ceria (CeO2), on the r2SCAN structure | LC-ωPBE | computed E_g (direct): 8.89 eV [experimental value: smallest direct gap 3.27 eV (cubic fluorite, powder, UV-vis absorption)]
BiPS4 (space group Ibca) | vdW-DF2 | atomic volume: 26.9 Å^3/atom [experimental value: volume 24.13 Å³/atom (diffraction)]
tetragonal BaTiO3 (space group P4mm) | r2SCAN+D3 | atomic volume: 12.8 Å^3/atom [experimental value: volume 12.85 Å³/atom (diffraction)]
2H-WSe2 (space group P63/mmc) | r2SCAN+rVV10 | a: 3.300 angstrom | unit cell dimension c: 13.149 angstrom [experimental value: a = 3.282, c = 12.96 Å (2H hexagonal, quoted from earlier work)]
Ru3Sn7 (space group Im-3m) | MACE-MPA-0 (a learned potential that was trained on PBE), at its own relaxed structure and not DFT's | atomic volume: 20.8 Å^3/atom [experimental value: volume 20.46 Å³/atom (293 K, diffraction)]
KAsSe2 (space group Cc) | vdW-DF-cx | atomic volume: 30.3 Å^3/atom [experimental value: KAsSe2 (P1): volume 30.79 Å³/atom (diffraction)]
α-GeS | HSEsol | ε_∞: 11.6 [experimental value: electronic permittivity 14.8 (along c)]
cubic double perovskite Ba2ZnWO6 | HSE06 | ε_∞: 4.31